{"formula": "AsBiO₆Yb₂", "sg": "#36", "xc": "HSE06 hybrid DFT", "calculated direct gap Eg^dir [eV]": 0.90}
{"formula": "vanadium pentoxide (V₂O₅)", "sg": "#12", "xc": "GW (G0W0 from r²SCAN)", "calculated direct gap Eg^dir [eV]": 3.29, "quasiparticle renormalization factor Z at the VBM": 0.71, "renormalisation factor Z at the conduction-band minimum": 0.71, "observed": "V2O5 (Pmmn): smallest direct gap 2.3 eV (powder, diffuse reflectance)"}
{"formula": "cubic zinc nitride", "xc": "HSE06 hybrid DFT", "calculated direct gap Eg^dir [eV]": 0.92, "bandgap calculated with spin–orbit coupling (SOC) [eV]": 0.91, "calculated minimum direct band gap with spin-orbit coupling [eV]": 0.91, "observed": "Zn3N2 (Ia-3): band gap 0.99 eV (film, optical gaps extrapolated to remove the Moss-Burstein shift), optical gap 1.25 eV (film, optical transmission)"}
{"formula": "LiPuRbS₃", "sg": "#11", "xc": "HSE06 hybrid DFT", "calculated direct gap Eg^dir [eV]": 1.82}
{"formula": "Cs2Pa3ReO12", "sg": "R-3m", "xc": "r2SCAN meta-GGA", "calculated direct gap Eg^dir [eV]": 2.40, "bandgap calculated with spin–orbit coupling (SOC) [eV]": 2.04}
{"formula": "F₆GaY", "sg": "#225", "xc": "HSE06 hybrid DFT", "calculated direct gap Eg^dir [eV]": 9.03, "bandgap calculated with spin–orbit coupling (SOC) [eV]": 9.02}
{"formula": "AgScTe₂", "sg": "#10", "xc": "HSE06 hybrid DFT", "calculated direct gap Eg^dir [eV]": 1.40, "bandgap calculated with spin–orbit coupling (SOC) [eV]": 0.73, "calculated minimum direct band gap with spin-orbit coupling [eV]": 1.11}
{"formula": "F₈Lu₂Sr", "sg": "#12", "xc": "HSE06 hybrid DFT", "calculated direct gap Eg^dir [eV]": 9.51, "bandgap calculated with spin–orbit coupling (SOC) [eV]": 9.34, "calculated minimum direct band gap with spin-orbit coupling [eV]": 9.48}
{"formula": "ordered Sr₀.₂₅Ca₀.₇₅Br₂", "sg": "#166", "xc": "HSE06 hybrid DFT", "calculated direct gap Eg^dir [eV]": 5.67, "bandgap calculated with spin–orbit coupling (SOC) [eV]": 5.59}
{"formula": "lithium cuprate (Li₂CuO₂)", "sg": "#71", "xc": "r²SCAN+U", "calculated direct gap Eg^dir [eV]": 2.35}
{"formula": "Br₆Cs₂InRb₃", "sg": "#12", "xc": "HSE06 hybrid DFT", "calculated direct gap Eg^dir [eV]": 4.17, "bandgap calculated with spin–orbit coupling (SOC) [eV]": 4.04}
{"formula": "CaO2", "sg": "Cmcm", "xc": "r2SCAN meta-GGA", "calculated direct gap Eg^dir [eV]": 3.45}